Q: What does DFT (PBEsol) give for orthorhombic ZrPtP (Pnma) (wavelength: 633, thickness: 10)?
A: The CIELAB chroma C*ab is 2, the total solar absorptance of a smooth, flat surface is 48 %, the luminous transmittance in daylight (10 nm film) is 20 %, the spectral bandwidth of optical hyperbolicity is 0.00 eV and the reflectance contrast between polarisations at 633 nm is 3 points.

Q: What does HSE06 hybrid DFT give for GaSbO4 (P-421m)?
A: The calculated min. direct gap is 3.12 eV, the density is 6.59 g/cm^3 and the formation energy ΔEcp relative to the most competing phases is -101 meV per atom.
In the lab, GaSbO4 (tetragonal, P42/mnm) shows a density of 6.57 g/cm³.

Task: estimate the DFT (PBEsol) result for SrPtGe (Pnma) (compare: structure).
Answer: PBEsol equilibrium volume 20.98 A^3/atom and E_f (PBEsol) -0.812 eV atom⁻¹

Task: estimate the DFT (PBEsol) result for monoclinic Na2CaSiO4 (Pc).
Answer: V/N 14.2 A^3/atom
Experiment gives Na2CaSiO4 (P213) a volume of 13.08 Å³/atom (diffraction).